Calculated properties

crystal & space group & case & functional & remark & result & lab value \\
\hline
cubic La$_2$TiMnS$_6$ (lanthanum titanium manganese sulfide) & Fm-3m & - & DFT-PBEsol & - & net magnetic moment μ 0.3 Bohr magnetons per atom & - \\
orthorhombic CoNiGe$_2$ (cobalt nickel germanide) & Pmn2$_1$ & - & PET-OMat-S (machine-learned potential) & - & formation energy -0.3 eV/atom & - \\
BaHgO2 & R-3m & - & DFT-PBEsol & - & incompressibility 52 GPa & - \\
orthorhombic B$_2$NP & Cmm2 & - & r2SCAN+D3(BJ) & - & theoretical minimum direct band gap 1.239 eV & - \\
trigonal Sn$_3$S$_5$Se & P3m1 & - & DFT-PBE & - & electron effective mass 0.36 m_0 & - \\
rhombohedral bismuth iron oxide & - & pressure: 5 GPa & DFT-PBE & doubtful & electron effective mass 5.03 m_0 & - \\
rhombohedral ordered Cd$_{0.5}$Zn$_{0.5}$Te & R3m & ε$_{biax}$ = -3.6% in the (0001) plane, all other strains zero & PET-OMat-S (machine-learned potential) & - & strain energy 25.57 meV atom⁻¹; mean in-plane stress (negative in compression) -3.732 GPa & - \\
wurtzite gallium monoarsenide & P6$_3$mc & - & DFT-r2SCAN & - & cell volume per atom 23 Å³ per atom & GaAs (F-43m): volume = 22.59 Å³/atom (diffraction) \\
monoclinic VZn$_2$SeO$_7$ & P2$_1$ & - & DFT-r2SCAN & - & maximum local spin moment 0.340 Bohr magnetons & - \\
NiRh2O4 & Fd-3m & - & LDA+U & not the ground state & net magnetic moment μ 0.0 Bohr magnetons per atom & - \\
monoclinic Pt$_3$Se$_4$Te$_2$ & C2/m & pressure: 1.5 GPa & optB88-vdW & - & theoretical band gap E$_g$ 0.0 eV & - \\
orthorhombic magnesium selenate & Cmcm & (001) plane strained biaxially by +1.5% & PET-MAD-S 1.6 (machine-learned potential) & - & strain energy 3.306 meV atom⁻¹; mean in-plane stress (negative in compression) 2.876 GPa & - \\
Sc3Ga5BAl3N12 & P31m & -1% biaxial strain in the (10-10) plane & PBE0 & - & theoretical band gap E$_g$ 4.2 eV & - \\
monoclinic ordered Sn$_{0.5}$Ge$_{0.5}$ & P2 & - & DFT-PBEsol & - & cell volume per atom 23 Å³ per atom & - \\
rock-salt columbium carbide & Fm-3m & - & DFT-PBEsol & - & mean density of states in a window of roughly ±0.2 eV centred on E$_F$ 0.361 states/eV per atom; ⟨v$_F$⟩ 8.207 10⁵ m/s; G$_{Hill}$ 213.7 GPa; VRH Young's modulus 525.0 GPa; single-crystal elastic constant C11 718.9 GPa; single-crystal elastic constant C12 123.5 GPa & shear modulus = 182 GPa, Young's modulus = 580 GPa, C11 = 620 GPa (rock salt, single crystal), C12 = 200 GPa (rock salt, single crystal) \\
Pb4SnSe5 & I4/mmm & -1.2% biaxial strain in the (001) plane & DFT-PBE & - & strain energy 3.581 meV atom⁻¹; mean in-plane stress (negative in compression) -1.650 GPa & - \\